Calculations on trigonal Mn5Ge (space group P-3m1) with PET-OMat-S (machine-learned potential) (remark: without LO-TO splitting) yield an ω_max(Γ) of 281 cm-1.

In the lab, Cu2ZnSnSe4 (I-4) shows a highest zone-centre phonon of 236 cm⁻¹ (powder, Raman). Calculations on kesterite Cu2ZnSnSe4 with PET-OMat-S (machine-learned potential) (remark: without LO-TO splitting) yield an ω_max(Γ) of 210 cm-1.

Calculations on trigonal K3ScNb2O8 (space group P-3m1) with DFT (r2SCAN) (remark: without LO-TO splitting) yield an ω_max(Γ) of 900 cm-1.

With HSE06+D3(BJ), we obtain for BiSbS2Br2 (space group P-1) a computed bandgap of 2.07 eV.

Experiment gives unstrained Zr2CS (P63/mmc) a volume of 15.12 Å³/atom (diffraction). Calculations on Zr2CS MAX phase (space group P63/mmc) (-3% biaxial strain in the (10-10) plane) with DFT (PBEsol) yield a volume of 14.5 A^3/atom.

Calculations on MgHgZnCdTe4 (space group Cm) with GAM yield a computed Eg (direct) of 0.399 eV.

With AM05, we obtain for LaSbO4 (space group I41/a) (remark: doubtful) a reciprocal of the direction-averaged inverse hole effective mass of 3.909 m_0.

Calculations on orthorhombic W4Si3Ge5 (space group Imm2) (at 5 GPa) with BEEF-vdW yield a computed bandgap of 0.00 eV.